Relaxed structures from a DFT study of Ni on Nb's site in LiNbO3 (R3c)

They can include metastable forms and reference structures, such as a clean host or a free molecule. Learned potentials proposed many of the starting structures, and made any amorphous part.

A periodic cell (Li16Nb15NiO48, charge +2, atomic moments summing to 0.8 μB), relaxed in r2SCAN with forces of up to 0.38 eV/Å left:
80
Lattice="-5.1376 -8.8986 0 -10.2753 0 0 -5.1376 -2.9662 -9.2559" pbc="T T T"
Li -12.812 -7.375 -9.242
Li -7.733 -7.438 -9.228
Li -10.273 -2.969 -9.237
Nb -15.416 -5.945 -8.569
Nb -10.253 -5.924 -8.561
Nb -18.047 -10.411 -8.544
Nb -12.821 -10.394 -8.529
O -9.493 -10.656 -7.7
O -14.521 -10.577 -7.664
O -17.353 -8.864 -7.653
O -14.409 -7.289 -7.66
O -9.266 -7.29 -7.669
O -11.934 -6.19 -7.683
O -14.673 -4.38 -7.72
O -6.687 -2.929 -7.703
O -11.909 -2.844 -7.652
O -12.123 -8.92 -7.575
O -6.789 -6.1 -7.645
O -9.638 -4.394 -7.641
Li -10.221 -8.876 -7.024
Li -12.778 -4.542 -7.047
Li -15.424 -8.897 -6.937
Li -7.731 -4.442 -6.938
Ni -5.173 -3.105 -6.691
Nb -12.851 -7.414 -6.231
Nb -7.698 -7.417 -6.246
Nb -10.302 -2.916 -6.244
O -6.075 -4.289 -5.569
O -16.115 -10.29 -5.364
O -13.847 -8.771 -5.353
O -16.314 -7.575 -5.351
O -13.502 -5.819 -5.38
O -8.376 -5.846 -5.384
O -11.412 -4.244 -5.371
O -8.747 -8.769 -5.349
O -11.175 -7.679 -5.326
O -8.646 -3.138 -5.336
O -3.99 -2.75 -5.291
O -5.221 -2.14 -5.123
Li -10.257 -5.873 -4.684
Li -5.118 -5.852 -4.687
Li -7.644 -10.265 -4.526
Li -7.887 -1.489 -4.502
Nb -15.41 -8.852 -3.907
Nb -10.186 -8.792 -3.851
Nb -12.801 -4.549 -3.858
Nb -7.773 -4.448 -3.929
O -11.909 -9.151 -3.132
O -6.706 -5.781 -3.099
O -4.26 -4.622 -3.082
O -12.216 -2.907 -3.095
O -7.049 -2.921 -3.066
O -9.282 -1.345 -3.053
O -6.81 -9.074 -3.038
O -14.708 -7.342 -3.031
O -9.532 -7.319 -2.956
O -11.844 -5.859 -2.984
O -9.41 -4.644 -3.033
O -4.12 -1.303 -2.975
Li -5.135 -2.959 -2.354
Li -10.301 -2.923 -2.355
Li -12.847 -7.482 -2.281
Li -7.625 -7.404 -2.288
Nb -5.147 -5.906 -1.627
Nb -7.688 -1.498 -1.621
Nb -2.568 -1.485 -1.585
Nb -10.258 -5.934 -1.507
O -13.493 -8.821 -0.783
O -6.169 -7.262 -0.757
O -5.824 -4.374 -0.752
O -11.145 -1.685 -0.755
O -8.369 -8.852 -0.685
O -11.263 -7.294 -0.681
O -13.772 -6.118 -0.694
O -10.984 -4.383 -0.707
O -3.551 -2.862 -0.716
O -8.682 -2.842 -0.718
O -6.027 -1.657 -0.725
O -8.592 -6.078 -0.637
Li -15.414 -8.89 -0.13

A periodic cell (Li16Nb15NiO48, charge +2, atomic moments summing to 2.7 μB), relaxed in r2SCAN with forces of up to 0.24 eV/Å left:
80
Lattice="-5.1376 -8.8986 0 -10.2753 0 0 -5.1376 -2.9662 -9.2559" pbc="T T T"
Li -12.8 -7.377 -9.239
Li -7.728 -7.444 -9.232
Li -10.286 -2.976 -9.234
Nb -15.389 -5.935 -8.56
Nb -10.252 -5.933 -8.574
Nb -18.064 -10.394 -8.537
Nb -12.834 -10.383 -8.544
O -6.744 -3 -7.773
O -14.519 -10.574 -7.658
O -9.476 -10.587 -7.719
O -17.334 -8.849 -7.654
O -14.387 -7.303 -7.661
O -9.247 -7.274 -7.67
O -11.922 -6.199 -7.678
O -14.655 -4.398 -7.743
O -9.658 -4.388 -7.652
O -12.113 -8.944 -7.562
O -6.763 -6.076 -7.608
O -11.917 -2.838 -7.642
Li -12.785 -4.54 -7.066
Li -10.208 -8.855 -7.036
Li -7.806 -4.462 -6.954
Li -15.415 -8.897 -6.942
Ni -5.31 -3.119 -6.712
Nb -7.675 -7.426 -6.252
Nb -12.847 -7.42 -6.234
Nb -10.323 -2.913 -6.245
O -6.119 -4.382 -5.486
O -16.119 -10.29 -5.353
O -13.835 -8.779 -5.352
O -13.493 -5.821 -5.373
O -8.374 -5.85 -5.378
O -11.418 -4.257 -5.364
O -8.661 -3.162 -5.352
O -8.72 -8.756 -5.329
O -11.163 -7.674 -5.324
O -16.299 -7.583 -5.339
O -4.239 -2.617 -5.275
O -5.317 -1.864 -5.166
Li -10.258 -5.891 -4.713
Li -15.373 -5.905 -4.636
Li -7.634 -10.252 -4.488
Li -7.882 -1.516 -4.516
Nb -15.398 -8.866 -3.906
Nb -7.777 -4.476 -3.915
Nb -10.173 -8.761 -3.828
Nb -12.763 -4.58 -3.841
O -11.9 -9.134 -3.122
O -6.716 -5.798 -3.063
O -4.258 -4.614 -3.127
O -12.226 -2.915 -3.109
O -6.997 -2.913 -3.142
O -9.268 -1.358 -3.058
O -6.786 -9.076 -3.019
O -14.696 -7.34 -3.039
O -9.503 -7.289 -2.952
O -11.83 -5.902 -2.971
O -9.427 -4.626 -3.026
O -4.114 -1.293 -2.974
Li -5.121 -2.959 -2.355
Li -12.842 -7.487 -2.255
Li -7.615 -7.414 -2.27
Li -10.303 -2.926 -2.345
Nb -5.143 -5.912 -1.625
Nb -7.681 -1.508 -1.633
Nb -2.564 -1.489 -1.583
Nb -10.244 -5.926 -1.492
O -13.479 -8.84 -0.777
O -5.811 -4.381 -0.752
O -11.135 -1.704 -0.771
O -8.376 -8.848 -0.699
O -11.24 -7.297 -0.683
O -6.141 -7.271 -0.748
O -13.745 -6.11 -0.73
O -10.99 -4.394 -0.697
O -8.662 -2.861 -0.746
O -3.536 -2.867 -0.712
O -6.016 -1.672 -0.741
O -8.566 -6.077 -0.63
Li -15.397 -8.918 -0.119

A periodic cell (Li16Nb15NiO48, charge -4, atomic moments summing to 2.9 μB), relaxed in r2SCAN with forces of up to 0.23 eV/Å left:
80
Lattice="-5.1376 -8.8986 0 -10.2753 0 0 -5.1376 -2.9662 -9.2559" pbc="T T T"
Li -5.142 -2.954 -9.044
Nb -12.837 -10.429 -8.585
Nb -10.257 -5.973 -8.586
Nb -17.99 -10.366 -8.544
Nb -15.405 -5.922 -8.543
O -14.551 -10.54 -7.663
O -9.342 -10.547 -7.668
O -17.272 -8.826 -7.668
O -14.432 -7.312 -7.668
O -6.832 -6.121 -7.684
O -14.746 -4.426 -7.664
O -11.847 -2.847 -7.682
O -6.733 -2.825 -7.663
O -12.199 -8.84 -7.646
O -9.304 -7.331 -7.649
O -11.959 -6.065 -7.639
O -9.59 -4.418 -7.62
Li -15.4 -8.904 -6.953
Li -10.327 -9.061 -6.9
Li -7.569 -4.417 -6.899
Li -12.942 -4.343 -6.903
Nb -12.796 -7.393 -6.286
Nb -10.239 -2.988 -6.282
Ni -5.143 -2.97 -6.348
Nb -7.726 -7.414 -6.234
O -11.158 -7.566 -5.355
O -8.417 -5.892 -5.36
O -16.112 -10.327 -5.345
O -10.936 -10.258 -5.321
O -8.651 -8.791 -5.331
O -13.838 -8.741 -5.319
O -16.314 -7.577 -5.349
O -13.565 -5.906 -5.324
O -6.197 -4.351 -5.321
O -11.247 -4.299 -5.328
O -13.703 -3.187 -5.331
O -8.601 -3.1 -5.332
Li -12.791 -10.379 -4.7
Li -5.154 -5.888 -4.676
Li -12.876 -1.537 -4.68
Li -10.277 -5.917 -4.552
Nb -10.331 -9.022 -3.995
Nb -15.393 -8.939 -3.975
Nb -12.933 -4.37 -4.049
Nb -7.567 -4.423 -3.995
O -9.612 -7.379 -3.076
O -11.853 -5.783 -3.074
O -9.35 -4.64 -3.084
O -11.988 -9.064 -3.011
O -6.813 -9.048 -3.017
O -14.746 -7.395 -2.987
O -6.721 -5.839 -3.009
O -4.273 -4.613 -2.994
O -12.17 -2.906 -2.989
O -7 -2.894 -2.997
O -9.3 -1.389 -3.019
O -4.154 -1.375 -3.003
Li -12.8 -7.358 -2.322
Li -7.779 -7.403 -2.31
Li -10.268 -3.059 -2.332
Li -5.123 -2.967 -2.287
Nb -5.115 -5.951 -1.653
Nb -10.283 -5.937 -1.738
Nb -2.512 -1.473 -1.657
Nb -7.719 -1.469 -1.605
O -11.29 -7.282 -0.764
O -8.615 -6.136 -0.765
O -10.927 -4.379 -0.764
O -13.553 -8.853 -0.697
O -8.416 -8.849 -0.713
O -6.117 -7.267 -0.663
O -13.723 -6.093 -0.722
O -5.837 -4.396 -0.697
O -8.676 -2.855 -0.712
O -3.56 -2.805 -0.681
O -11.151 -1.636 -0.702
O -6.043 -1.645 -0.709
Li -10.291 -8.849 -0.019
Li -7.736 -4.512 -0.024
Li -12.782 -4.442 -0.032

A periodic cell (Li16Nb15NiO48, charge -5), relaxed in r2SCAN with forces of up to 0.17 eV/Å left:
80
Lattice="-5.1376 -8.8986 0 -10.2753 0 0 -5.1376 -2.9662 -9.2559" pbc="T T T"
Li -5.127 -2.99 -9.001
Nb -18.005 -10.387 -8.568
Nb -12.827 -10.416 -8.577
Nb -10.271 -5.959 -8.559
Nb -15.4 -5.939 -8.562
O -14.543 -10.553 -7.687
O -9.353 -10.519 -7.692
O -17.276 -8.834 -7.669
O -12.172 -8.837 -7.654
O -14.425 -7.329 -7.666
O -6.845 -6.12 -7.662
O -14.727 -4.423 -7.707
O -11.827 -2.861 -7.681
O -6.725 -2.837 -7.688
O -9.324 -7.332 -7.646
O -11.958 -6.057 -7.633
O -9.558 -4.423 -7.636
Li -15.407 -8.917 -6.972
Li -10.319 -9.086 -6.887
Li -7.54 -4.413 -6.897
Li -12.968 -4.326 -6.925
Nb -12.81 -7.404 -6.273
Nb -7.707 -7.409 -6.259
Nb -10.26 -2.994 -6.281
Ni -5.139 -3.007 -6.336
O -16.096 -10.335 -5.351
O -11.163 -7.555 -5.36
O -8.426 -5.903 -5.351
O -11.249 -4.321 -5.364
O -13.678 -3.177 -5.353
O -8.595 -3.105 -5.352
O -10.972 -10.251 -5.329
O -13.836 -8.767 -5.331
O -8.66 -8.79 -5.335
O -16.309 -7.596 -5.344
O -13.578 -5.921 -5.313
O -6.195 -4.39 -5.344
Li -12.791 -10.392 -4.683
Li -5.166 -5.896 -4.662
Li -12.874 -1.536 -4.681
Li -10.275 -5.925 -4.543
Nb -12.951 -4.363 -4.053
Nb -10.315 -9.041 -4.026
Nb -7.571 -4.436 -4.028
Nb -15.399 -8.927 -3.945
O -9.601 -7.372 -3.076
O -11.838 -5.776 -3.086
O -9.351 -4.63 -3.085
O -6.806 -9.057 -3.028
O -11.971 -9.049 -3.006
O -14.723 -7.401 -2.999
O -6.704 -5.848 -3.014
O -4.295 -4.63 -3.016
O -12.153 -2.902 -3.008
O -6.997 -2.889 -3.003
O -9.297 -1.394 -3.027
O -4.141 -1.408 -3.01
Li -12.784 -7.35 -2.316
Li -7.788 -7.407 -2.311
Li -10.259 -3.069 -2.313
Li -5.135 -2.975 -2.312
Nb -10.271 -5.944 -1.767
Nb -5.149 -5.942 -1.637
Nb -7.687 -1.477 -1.633
Nb -2.542 -1.51 -1.636
O -11.291 -7.271 -0.769
O -8.592 -6.139 -0.779
O -10.911 -4.369 -0.775
O -13.541 -8.857 -0.705
O -8.418 -8.863 -0.747
O -6.11 -7.31 -0.698
O -13.732 -6.078 -0.741
O -5.843 -4.396 -0.689
O -3.542 -2.856 -0.685
O -8.647 -2.831 -0.694
O -6.008 -1.657 -0.714
O -11.16 -1.641 -0.714
Li -10.296 -8.828 -0.037
Li -12.756 -4.481 -0.03
Li -7.758 -4.512 -0.03

A periodic cell (Li16Nb15NiO48, charge -5, atomic moments summing to 2 μB), relaxed in r2SCAN with forces of up to 0.19 eV/Å left:
80
Lattice="-5.1376 -8.8986 0 -10.2753 0 0 -5.1376 -2.9662 -9.2559" pbc="T T T"
Li -5.135 -2.957 -9.038
Nb -12.827 -10.451 -8.614
Nb -10.25 -5.993 -8.617
Nb -17.988 -10.361 -8.543
Nb -15.409 -5.924 -8.547
O -14.554 -10.538 -7.662
O -9.345 -10.54 -7.668
O -17.262 -8.829 -7.66
O -14.449 -7.311 -7.666
O -6.832 -6.117 -7.677
O -14.736 -4.424 -7.676
O -11.861 -2.849 -7.679
O -6.727 -2.839 -7.658
O -12.218 -8.848 -7.626
O -9.293 -7.345 -7.649
O -11.963 -6.063 -7.641
O -9.606 -4.433 -7.591
Li -15.39 -8.914 -6.952
Li -10.342 -9.064 -6.907
Li -12.939 -4.359 -6.913
Li -7.575 -4.422 -6.893
Nb -12.775 -7.389 -6.312
Nb -10.215 -2.985 -6.311
Ni -5.147 -2.971 -6.347
Nb -7.736 -7.414 -6.233
O -11.142 -7.559 -5.351
O -8.421 -5.893 -5.353
O -16.12 -10.322 -5.347
O -10.948 -10.251 -5.321
O -8.649 -8.798 -5.324
O -13.835 -8.718 -5.297
O -16.321 -7.566 -5.349
O -13.571 -5.895 -5.338
O -6.195 -4.365 -5.32
O -11.248 -4.268 -5.295
O -13.72 -3.17 -5.33
O -8.584 -3.1 -5.328
Li -12.798 -10.366 -4.704
Li -5.148 -5.898 -4.676
Li -12.862 -1.539 -4.676
Li -10.282 -5.901 -4.556
Nb -12.927 -4.387 -4.085
Nb -15.388 -8.959 -4.005
Nb -10.336 -9.014 -3.995
Nb -7.568 -4.418 -3.992
O -9.606 -7.373 -3.073
O -11.853 -5.794 -3.062
O -9.351 -4.635 -3.081
O -11.986 -9.057 -3.005
O -6.82 -9.043 -3.015
O -14.766 -7.407 -2.964
O -6.738 -5.835 -3.005
O -4.274 -4.613 -2.992
O -12.19 -2.914 -2.973
O -6.988 -2.892 -2.996
O -9.29 -1.402 -3.019
O -4.17 -1.371 -3.003
Li -12.811 -7.363 -2.319
Li -7.772 -7.409 -2.306
Li -10.285 -3.063 -2.339
Li -5.109 -2.976 -2.287
Nb -10.288 -5.941 -1.739
Nb -5.091 -5.949 -1.681
Nb -2.493 -1.468 -1.685
Nb -7.727 -1.472 -1.604
O -11.283 -7.289 -0.756
O -8.625 -6.122 -0.764
O -10.933 -4.377 -0.761
O -13.554 -8.853 -0.692
O -8.425 -8.842 -0.718
O -13.705 -6.095 -0.718
O -5.843 -4.392 -0.698
O -8.669 -2.865 -0.708
O -3.561 -2.782 -0.662
O -11.136 -1.64 -0.704
O -6.05 -1.633 -0.708
O -6.118 -7.242 -0.637
Li -10.281 -8.857 -0.021
Li -7.72 -4.521 -0.021
Li -12.789 -4.432 -0.044

A periodic cell (Li38Nb37NiO114, charge -3, atomic moments summing to 2 μB), relaxed in r2SCAN:
190
Lattice="7.7065 10.3818 4.6279 12.8441 -1.4831 -4.6279 -5.1376 11.8649 -4.6279" pbc="T T T"
Li 7.707 10.383 -9.089
O 8.381 8.929 -7.656
O 6.111 10.527 -7.656
O 8.629 11.693 -7.655
Li 5.249 8.928 -6.9
Li 10.197 8.979 -6.9
Li 7.678 13.24 -6.901
Ni 7.707 10.384 -6.349
Nb 10.272 5.935 -6.242
Nb 2.574 10.385 -6.242
Nb 10.277 14.828 -6.242
O 12.164 3.016 -5.375
O 9.277 4.559 -5.375
O 11.951 5.749 -5.374
O 6.794 5.755 -5.38
O 4.419 7.45 -5.354
O 1.572 9.026 -5.373
O 11.892 9.002 -5.354
O -0.901 10.208 -5.376
O 1.879 11.937 -5.376
O 12.172 11.906 -5.379
O 4.156 13.488 -5.379
O 6.811 14.699 -5.354
O 11.967 14.655 -5.376
O 9.6 16.376 -5.373
O 11.859 17.927 -5.375
O 9.598 7.436 -5.327
O 6.648 9.004 -5.321
O 4.209 10.222 -5.326
O 9.431 10.156 -5.32
O 7.041 11.991 -5.321
O 9.315 13.495 -5.327
Li 7.697 7.455 -4.68
Li 10.249 11.84 -4.68
Li 5.175 11.857 -4.681
Li 10.284 2.967 -4.614
Li 2.587 7.448 -4.6
Li 12.81 7.418 -4.599
Li -0.003 11.86 -4.614
Li 7.725 16.286 -4.599
Li 12.841 16.323 -4.614
Nb 12.902 4.458 -3.957
Nb -0.023 8.846 -3.956
Nb 5.292 8.909 -4.008
Nb 10.191 9.029 -4.008
Nb 7.637 13.212 -4.008
Nb 10.24 17.846 -3.957
Nb 10.288 -0.022 -3.893
Nb 7.702 4.464 -3.939
Nb -2.595 13.349 -3.893
Nb 2.583 13.347 -3.94
Nb 12.835 13.338 -3.94
Nb 15.427 17.821 -3.894
O 8.578 -0.165 -3.052
O 5.835 1.547 -3.051
O 10.958 1.558 -3.051
O 3.568 3.076 -3.054
O 8.692 3.101 -3.065
O 13.853 3.076 -3.058
O 6.027 4.278 -3.06
O 11.195 4.274 -3.072
O 13.551 5.99 -3.055
O 0.981 7.519 -3.056
O 11.322 7.558 -3.055
O -1.695 8.716 -3.058
O 3.452 8.666 -3.056
O 0.672 10.417 -3.072
O 16.105 10.452 -3.054
O -1.562 11.98 -3.051
O 13.835 11.982 -3.061
O 0.907 13.172 -3.065
O 16.296 13.181 -3.051
O -1.865 14.903 -3.052
O 3.259 14.891 -3.061
O 8.348 14.928 -3.056
O 13.521 14.877 -3.065
O 0.99 16.423 -3.051
O 16.407 16.412 -3.052
O 11.254 16.459 -3.072
O 3.448 17.623 -3.054
O 8.589 17.641 -3.055
O 13.725 17.612 -3.052
O 10.963 19.36 -3.057
O 3.261 5.95 -3.024
O 8.397 5.986 -3.045
O 6.131 7.503 -3.009
O 8.592 8.716 -3.017
O 13.769 8.751 -3.024
O 5.82 10.451 -3.016
O 10.99 10.458 -3.009
O 3.553 11.985 -3.045
O 8.709 11.985 -3.017
O 6.002 13.189 -3.009
O 11.17 13.181 -3.045
O 6.09 16.45 -3.024
Li 10.296 5.967 -2.362
Li 2.588 10.35 -2.361
Li 10.238 14.834 -2.361
Li 7.719 1.497 -2.315
Li 0.025 5.931 -2.299
Li 5.145 5.928 -2.297
Li 15.405 5.956 -2.298
Li 7.707 10.384 -2.317
Li 12.847 10.392 -2.297
Li 0.005 14.817 -2.315
Li 5.13 14.83 -2.297
Li 15.398 14.836 -2.315
Li 7.692 19.263 -2.299
Nb 12.755 7.428 -1.663
Nb 2.624 7.489 -1.662
Nb 7.742 16.232 -1.662
Nb 0.004 2.959 -1.607
Nb 5.139 2.96 -1.61
Nb 10.302 2.993 -1.633
Nb 7.704 7.417 -1.612
Nb 17.988 7.424 -1.607
Nb 0.01 11.831 -1.633
Nb 5.14 11.869 -1.613
Nb 10.278 11.863 -1.613
Nb 15.42 11.87 -1.611
Nb 2.563 16.318 -1.61
Nb 12.81 16.325 -1.633
Nb 5.129 20.766 -1.607
O 1.573 6.079 -0.757
O 14.503 7.224 -0.757
O 7.046 17.848 -0.757
O 1.885 0.057 -0.723
O 4.163 1.601 -0.749
O 1.688 2.788 -0.74
O 6.823 2.803 -0.745
O 4.461 4.513 -0.736
O 9.582 4.523 -0.748
O 6.728 6.042 -0.72
O 11.847 6.042 -0.725
O 4.257 7.239 -0.718
O 9.385 7.249 -0.735
O 1.878 8.969 -0.725
O 7.021 8.955 -0.717
O 12.156 8.968 -0.717
O 17.295 8.969 -0.74
O 4.153 10.498 -0.734
O 9.288 10.503 -0.718
O 14.415 10.508 -0.736
O 19.561 10.504 -0.723
O 1.695 11.69 -0.748
O 6.814 11.693 -0.718
O 11.957 11.707 -0.72
O 17.085 11.705 -0.749
O 4.437 13.402 -0.719
O 9.584 13.404 -0.734
O 14.715 13.408 -0.745
O 1.584 14.94 -0.745
O 6.709 14.944 -0.718
O 11.845 14.937 -0.748
O 4.247 16.13 -0.737
O 9.397 16.14 -0.726
O 1.873 17.844 -0.749
O 4.138 19.393 -0.741
O 1.676 20.589 -0.724
Li 7.712 4.447 0.006
Li 2.58 4.472 -0.017
Li 5.138 8.903 0.008
Li 10.274 8.899 0.008
Li 15.39 8.9 -0.017
Li 2.563 13.348 0.006
Li 7.709 13.349 0.008
Li 12.846 13.357 0.006
Li 5.15 17.779 -0.017
Nb 5.143 5.936 0.707
Nb 10.268 5.932 0.697
Nb 2.571 10.39 0.697
Nb 7.706 10.383 0.705
Nb 12.84 10.386 0.707
Nb 5.137 14.827 0.707
Nb 10.281 14.827 0.697
O 3.47 5.777 1.576
O 5.836 7.477 1.584
O 10.947 7.483 1.571
O 3.575 9.028 1.571
O 8.689 9.015 1.584
O 13.815 9.018 1.576
O 6.03 10.218 1.585
O 11.16 10.217 1.584
O 8.402 11.918 1.585
O 6.126 13.457 1.584
O 8.599 14.64 1.571
O 5.836 16.356 1.576
Li 7.706 7.405 2.341
Li 5.128 11.873 2.342
Li 10.287 11.872 2.342

A periodic cell (Li38Nb37NiO114, charge -1), relaxed in r2SCAN:
190
Lattice="7.7065 10.3818 4.6279 12.8441 -1.4831 -4.6279 -5.1376 11.8649 -4.6279" pbc="T T T"
Li 7.705 10.387 -9.135
O 8.312 8.986 -7.555
O 6.193 10.558 -7.557
O 8.612 11.607 -7.557
Li 5.231 8.931 -6.889
Li 10.203 8.966 -6.886
Li 7.688 13.252 -6.886
Ni 7.706 10.384 -6.354
Nb 10.28 5.931 -6.234
Nb 2.564 10.382 -6.234
Nb 10.276 14.839 -6.234
O 12.162 3.028 -5.365
O 9.285 4.56 -5.369
O 6.815 5.759 -5.372
O 11.96 5.759 -5.368
O 4.49 7.484 -5.378
O 1.573 9.014 -5.369
O 11.827 9.05 -5.378
O 6.73 9.125 -5.372
O -0.893 10.204 -5.364
O 9.285 10.17 -5.371
O 1.873 11.929 -5.369
O 7.103 11.86 -5.372
O 12.158 11.927 -5.373
O 4.144 13.469 -5.373
O 6.802 14.621 -5.376
O 11.96 14.665 -5.368
O 9.586 16.381 -5.369
O 11.849 17.922 -5.365
O 9.588 7.441 -5.339
O 4.216 10.228 -5.337
O 9.315 13.485 -5.338
Li 7.706 7.48 -4.691
Li 5.191 11.841 -4.695
Li 10.226 11.838 -4.691
Li 10.275 2.964 -4.619
Li 2.603 7.43 -4.622
Li 12.818 7.442 -4.623
Li -0.005 11.87 -4.619
Li 7.699 16.283 -4.623
Li 12.85 16.321 -4.618
Nb 5.242 8.936 -3.985
Nb 10.192 8.975 -3.985
Nb 7.685 13.242 -3.984
Nb 10.303 -0.021 -3.881
Nb 7.704 4.463 -3.926
Nb 12.864 4.453 -3.931
Nb -0.009 8.883 -3.93
Nb -2.604 13.337 -3.88
Nb 2.579 13.346 -3.927
Nb 12.835 13.343 -3.926
Nb 10.264 17.816 -3.931
Nb 15.419 17.836 -3.88
O 10.959 1.55 -3.057
O 8.697 3.089 -3.056
O 11.177 4.279 -3.053
O 13.521 6.001 -3.053
O 1.003 7.539 -3.053
O 6.159 7.532 -3.068
O 11.255 7.596 -3.065
O 3.517 8.705 -3.065
O 13.74 8.737 -3.051
O 0.684 10.43 -3.052
O 10.949 10.47 -3.068
O -1.571 11.983 -3.057
O 6.01 13.148 -3.069
O 0.893 13.172 -3.057
O 8.347 14.851 -3.065
O 13.528 14.889 -3.055
O 6.116 16.434 -3.05
O 11.257 16.443 -3.052
O 8.594 17.611 -3.054
O 13.729 17.617 -3.059
O 8.604 -0.181 -3.043
O 5.818 1.541 -3.04
O 3.559 3.086 -3.04
O 13.833 3.08 -3.045
O 6.032 4.272 -3.05
O 3.263 5.981 -3.05
O 8.397 5.986 -3.038
O -1.683 8.73 -3.046
O 8.589 8.727 -3.013
O 5.831 10.446 -3.01
O 16.101 10.442 -3.04
O 3.551 11.985 -3.037
O 8.699 11.976 -3.012
O 13.837 11.99 -3.05
O 11.169 13.18 -3.039
O 16.308 13.17 -3.042
O -1.892 14.888 -3.042
O 3.25 14.89 -3.05
O 0.992 16.441 -3.041
O 16.407 16.444 -3.043
O 3.459 17.625 -3.04
O 10.969 19.342 -3.044
Li 7.707 1.486 -2.309
Li 0.015 5.938 -2.304
Li 5.15 5.942 -2.315
Li 15.402 5.946 -2.304
Li 10.287 5.966 -2.332
Li 2.59 10.359 -2.332
Li 7.707 10.384 -2.305
Li 12.832 10.391 -2.316
Li 0 14.833 -2.309
Li 5.138 14.819 -2.316
Li 10.244 14.828 -2.332
Li 15.413 14.834 -2.309
Li 7.702 19.268 -2.304
Nb -0.009 2.961 -1.6
Nb 5.131 2.961 -1.597
Nb 10.271 2.979 -1.62
Nb 2.604 7.449 -1.638
Nb 7.701 7.417 -1.611
Nb 12.8 7.433 -1.638
Nb 17.993 7.413 -1.6
Nb 0.012 11.866 -1.62
Nb 5.139 11.872 -1.611
Nb 10.279 11.864 -1.61
Nb 15.422 11.866 -1.597
Nb 2.566 16.326 -1.597
Nb 7.715 16.271 -1.637
Nb 12.838 16.308 -1.62
Nb 5.136 20.778 -1.6
O 1.872 0.061 -0.706
O 4.134 1.612 -0.717
O 1.654 2.775 -0.693
O 6.813 2.795 -0.733
O 4.454 4.512 -0.729
O 9.588 4.512 -0.733
O 6.711 6.05 -0.731
O 1.592 6.078 -0.741
O 11.841 6.057 -0.739
O 4.262 7.247 -0.728
O 9.377 7.24 -0.728
O 14.492 7.243 -0.74
O 17.322 8.948 -0.693
O 1.89 8.967 -0.739
O 7.021 8.955 -0.717
O 12.146 8.972 -0.73
O 4.146 10.509 -0.729
O 9.287 10.506 -0.717
O 14.418 10.505 -0.729
O 19.564 10.493 -0.707
O 1.679 11.693 -0.732
O 6.81 11.693 -0.715
O 11.958 11.691 -0.73
O 17.089 11.678 -0.716
O 4.45 13.413 -0.731
O 9.595 13.405 -0.729
O 14.726 13.407 -0.734
O 6.71 14.936 -0.73
O 1.579 14.953 -0.734
O 11.852 14.95 -0.733
O 4.246 16.138 -0.728
O 9.386 16.13 -0.738
O 7.034 17.833 -0.741
O 1.896 17.864 -0.717
O 4.142 19.431 -0.693
O 1.682 20.6 -0.705
Li 2.571 4.455 0.005
Li 7.704 4.451 0.014
Li 5.14 8.909 0.013
Li 10.268 8.9 0.013
Li 15.409 8.902 0.005
Li 7.712 13.346 0.013
Li 12.847 13.35 0.014
Li 2.569 13.354 0.014
Li 5.139 17.797 0.005
Nb 5.139 5.939 0.707
Nb 10.272 5.937 0.704
Nb 2.572 10.385 0.705
Nb 7.706 10.384 0.71
Nb 12.839 10.383 0.706
Nb 5.14 14.829 0.706
Nb 10.275 14.83 0.704
O 3.461 5.765 1.575
O 5.831 7.476 1.595
O 10.95 7.477 1.592
O 3.567 9.029 1.591
O 8.694 9.02 1.595
O 13.829 9.017 1.576
O 6.03 10.21 1.595
O 11.162 10.213 1.595
O 8.395 11.922 1.595
O 6.127 13.462 1.595
O 8.602 14.646 1.591
O 5.829 16.369 1.575
Li 7.712 7.415 2.347
Li 5.134 11.864 2.347
Li 10.276 11.873 2.347
